HSE06@PBE run on ZrSiC2 (space group R3m, no. 160), uniaxially strained by +2.25% along [0001] finished: calculated smallest direct gap = 1.714 eV
GGA-PBE run on KZnAs (space group P63/mmc), +1% uniaxial strain along [0001] finished: calculated smallest direct gap = 0.427 eV
PET-OMAD-S (machine-learned potential) run on Zn3STe2 (space group I-4m2, no. 119) finished: shear modulus (Hill average) = 26.77 GPa, Young's modulus (Hill average) = 69.18 GPa, elastic constant C11 = 102.8 GPa, elastic constant C12 = 22.11 GPa, elastic constant C13 = 42.93 GPa, elastic constant C33 = 77.66 GPa
r²SCAN run on rock-salt TiC (space group Fm-3m) finished: resistivity at 300 K = 11.8 μΩ cm [observed: resistivity = 68 μΩ cm (295 K, handbook value)]
GGA-PBEsol run on Co2RhAl3 (space group P-3m1) finished: bulk modulus = 199 GPa
PBE+D3(BJ) run on Janus SnSSe, (0001) plane strained biaxially by +1% finished: lowest optical phonon at the zone centre (negative if imaginary) = 142.9 cm⁻¹
LAK run on B2 HfRu finished: density of states within about 0.2 eV of the Fermi level = 0.151 states/eV per atom, mean Fermi velocity = 6.782 10⁵ m/s, shear modulus (Hill average) = 111.4 GPa, Young's modulus (Hill average) = 280.3 GPa, elastic constant C11 = 396.5 GPa, elastic constant C12 = 91.74 GPa
GGA-PBEsol run on Al2PAs (space group P-4m2) (remark: without LO-TO splitting) finished: top optical phonon = 414 cm⁻¹
revPBE+SOC run on α-Sn (space group Fd-3m, no. 227), uniaxially strained by -2% along [111] finished: density of states within about 0.2 eV of the Fermi level = 0.063 states/eV per atom
GGA-PBE run on TiWMoNi (space group F-43m, no. 216) finished: density of states within about 0.2 eV of the Fermi level = 1.279 states/eV per atom, mean Fermi velocity = 2.681 10⁵ m/s
GGA-PBEsol run on In3AlP4 (space group P-4m2) finished: elastic constant C33 = 100.4 GPa, elastic constant C44 = 46.03 GPa, Poisson's ratio (Hill average) = 0.289, Vickers hardness (empirical estimate) = 5.277 GPa, longitudinal speed of sound in a polycrystal = 5.251 km/s, transverse speed of sound in a polycrystal = 2.859 km/s
GGA-PBEsol run on D022 TaAl3 (remark: without LO-TO splitting) finished: top optical phonon = 361 cm⁻¹
PET-OMat-S (machine-learned potential) run on InAuPdSb (space group P3m1, no. 156) finished: volume = 22.2 Å³ per atom
RPBE run on rock-salt ZrN (space group Fm-3m) finished: density of states within about 0.2 eV of the Fermi level = 0.324 states/eV per atom, mean Fermi velocity = 10.45 10⁵ m/s
r²SCAN run on NiCu3 (space group P-6m2, no. 187) finished: resistivity times mean free path, ρλ (in the basal plane) = 6.140 10⁻¹⁶ Ω m², resistivity times mean free path, ρλ (along c) = 11.18 10⁻¹⁶ Ω m²
GGA-PBEsol run on Cu (space group Fm-3m) finished: electron-phonon coupling constant λ = 0.118, electrons' mean free path at 300 K = 40.34 nm [observed: electron–phonon coupling constant = 0.08 (femtosecond pump-probe reflectivity)]